Calculated properties

B2 TiRu (space group Pm-3m) | r2SCAN+D3 | cell parameter a 3.051 Å; vs measured: a = 3.06 Å
BiISe (space group Pnma, #62) | LAK | cell parameter a 9.202 Å | b 4.362 Å | lattice constant c 11.132 Å; vs measured: a = 8.697, b = 4.221, c = 10.574 Å (293 K, diffraction, on the paper's own axes)
antifluorite Na2Se (space group Fm-3m) | HSE06 | cell parameter a 6.806 Å; vs measured: a = 6.823 Å (antifluorite)
NdB6 (space group Pm-3m) | BLYP | cell parameter a 4.164 Å; vs measured: a = 4.128 Å (diffraction)
La2O6S (space group C2/c, #15) | LDA | cell parameter a 14.198 Å | b 4.210 Å | lattice constant c 8.218 Å | β 106.90 deg; vs measured: a = 14.362, b = 4.288, c = 8.391 Å (single crystal, single-crystal diffraction, on the paper's own axes)
spinel CdIn2O4 | vdW-DF3-opt2 | cell parameter a 9.236 Å; vs measured: a = 9.167 Å (spinel)
KSb (space group P21/c) | BLYP | cell parameter a 7.475 Å | b 7.223 Å | lattice constant c 13.848 Å | β 115.05 deg; vs measured: a = 7.156, b = 6.917, c = 13.355 Å (diffraction, on the paper's own axes)
millerite (NiS) (space group R3m) | BEEF-vdW | cell parameter a 9.655 Å | lattice constant c 3.167 Å; vs measured: a = 9.611, c = 3.151 Å (millerite)